Calculated properties

DFT-PBE gives AgAlTe2 (space group P-3m1) an atomic volume of 25.4 Å3/atom. As measured, AgAlTe2 (I-42d) has a volume of 29.31 Å³/atom (diffraction).
DFT-PBEsol gives barringerite (diiron phosphide) (spin-unpolarized) an atomic volume of 10.4 Å3/atom. Measurements on Fe2P (P-62m) find a volume of 11.42 Å³/atom (85 K, diffraction).
MACE-MPA-0 (machine-learned potential) predicts that HfZnSi2O7 (space group C2) has an atomic volume of 11.9 Å3/atom.
DFT (r2SCAN) predicts that Al2Ti5C3 MAX phase ((0001)-plane biaxial strain: -1.5%) has an atomic volume of 12.9 Å3/atom.
DFT-PBE predicts that RuCuAl2 (space group P4mm) has an atomic volume of 13.5 Å3/atom.
DFT-PBE predicts that MoSi2-type CuHf2 (space group I4/mmm) has an atomic volume of 18.7 Å3/atom. In the lab, CuHf2 (I4/mmm) shows a volume of 18.64 Å³/atom (diffraction).
PET-OMat-S (machine-learned potential) gives MnSe (manganese selenide) (space group P6_3/mmc) (uniaxial [0001] strain of -0.5%) an atomic volume of 19.0 Å3/atom. As measured, unstrained MnSe (P63mc) has a volume of 24.70 Å³/atom (diffraction).
DFT-PBEsol predicts that Ca6As2Cl3Br3 (space group Pmmm) has an atomic volume of 27.6 Å3/atom.
DFT (r2SCAN) gives Ba2TiSnO6 (space group P4/mmm) (+3% uniaxial strain along [110]) an atomic volume of 13.7 Å3/atom.
PET-OMAD-S+D3(BJ) (machine-learned potential) gives NbOCl3 (niobium oxytrichloride) (space group P4_2/mnm) (under an applied pressure of 4.5 GPa) an atomic volume of 18.6 Å3/atom. Measurements on NbOCl3 (P42/mnm) at ambient pressure find a volume of 23.40 Å³/atom (diffraction).
DFT (LDA) gives InGaAlP3 (space group P3m1) an atomic volume of 21.5 Å3/atom.
DFT-PBE predicts that Na2SnWO6 (space group R-3) has an atomic volume of 12.1 Å3/atom.
SCAN predicts that SnTi2SrO6 (space group P4/mmm) has an atomic volume of 11.9 Å3/atom.
PET-OMAD-S (machine-learned potential) gives SrAl2HfO6 (space group P4/mmm) (at 10 GPa) an atomic volume of 9.5 Å3/atom.
SevenNet-l3i5 (machine-learned potential) predicts that ReAuO4 (space group I4_1/a) has an atomic volume of 15.2 Å3/atom.
DFT-PBEsol gives Ti2BaSrO6 (space group P4/mmm) ((001)-plane biaxial strain: -2%) an atomic volume of 11.8 Å3/atom.
DFT (r2SCAN) predicts that Sn2GeC (space group P-4m2) has an atomic volume of 21.9 Å3/atom.
DFT-PBE predicts that SnEuN2 (space group P3m1) has an atomic volume of 18.4 Å3/atom.
PET-MAD-S 1.6 (machine-learned potential) gives tetragonal hafnia ((100)-plane biaxial strain: -3.6%) an atomic volume of 10.6 Å3/atom. When unstrained HfO2 (P21/c) is measured, the volume is 11.53 Å³/atom (diffraction).
WC gives rock-salt zirconium nitride an atomic volume of 11.8 Å3/atom. As measured, it has a volume of 11.99 Å³/atom (diffraction).
PBE+U predicts that Fe3Ba2KO6 (space group Fmmm) has an atomic volume of 16.6 Å3/atom.
DFT-PBEsol predicts that Fe4Co3Pd (space group P4/mmm) (P4/mmm order with 33% unlike pairs) has an atomic volume of 11.6 Å3/atom.
DFT-PBE predicts that T′-praseodymium cuprate (under an applied pressure of 5 GPa) has an atomic volume of 13.0 Å3/atom. In the lab, Pr2CuO4 (I4/mmm) at ambient pressure shows a volume of 13.69 Å³/atom (diffraction).
DFT (r2SCAN) predicts that In2KCP (space group P4mm) ((110)-plane biaxial strain: -2.25%) has an atomic volume of 24.6 Å3/atom.